DFT results

formula & space group & experimental value & theory & volume per atom [Å^3/atom] \\
\hline
AsSe$_{2}$ & No. 12 & - & rVV10 & 26.5 \\
K$_{5}$CuBi$_{2}$ & No. 166 & - & r²SCAN & 37.6 \\
BaMg$_{5}$Au$_{2}$ & No. 71 & - & PBEsol & 24.2 \\
Ti$_{5}$AuIn$_{4}$ & No. 123 & - & PBEsol & 18.0 \\
Au$_{4}$Ag$_{5}$In & No. 12 & - & SevenNet-l3i5 (machine-learned potential) & 18.4 \\
HfNb2WN4 & P-6m2 & - & PBEsol & 10.5 \\
Ba2Cd & I4/mmm & volume = 46.23 Å³/atom (diffraction) & r²SCAN+SOC & 47.4 \\
Nb$_{2}$IrSi$_{2}$ & No. 127 & - & PBEsol & 14.9 \\
FeIr$_{2}$Al$_{4}$ & No. 123 & - & PET-OMat-S (machine-learned potential) & 14.5 \\
YCuP & P-6m2 & - & PBEsol & 17.0 \\
Ag$_{2}$SiS$_{3}$ & No. 36 & - & HSE06 & 21.6 \\
Ba$_{2}$SrLa$_{4}$O$_{9}$ & No. 146 & - & PBEsol & 18.8 \\
CuGaS$_{2}$ & No. 12 & CuGaS2 (I-42d): volume = 18.75 Å³/atom (diffraction) & SevenNet-0 (machine-learned potential) & 19.9 \\
ordered AlAs$_{0.5}$Sb$_{0.5}$ & No. 156 & - & r²SCAN & 26.1 \\
Fe9Al2Ga & P-3m1 & - & SevenNet-l3i5 (machine-learned potential) & 12.2 \\
Ba$_{2}$RhPdGa & No. 129 & - & r²SCAN & 30.0 \\
BaMgIn$_{3}$ & No. 119 & - & PET-OMat-S (machine-learned potential) & 30.3 \\
Ca$_{2}$Al$_{2}$O$_{5}$ & No. 46 & - & r²SCAN & 11.3 \\
LaPd4In2 & I4/mmm & - & PBEsol & 18.8 \\
IrPt$_{4}$ & No. 87 & - & vdW-DF2 & 17.0 \\
Mg5Rh6Bi & Cmmm & - & PBEsol & 15.2 \\
TiTe3 & P21/m & - & r²SCAN+D3(BJ) & 27.1 \\
ThCr2Si2-type RbCo2Se2 & I4/mmm & - & r²SCAN+rVV10 & 21.4 \\
CaIr2O6 & P-31m & - & PET-OMat-S (machine-learned potential) & 13.3 \\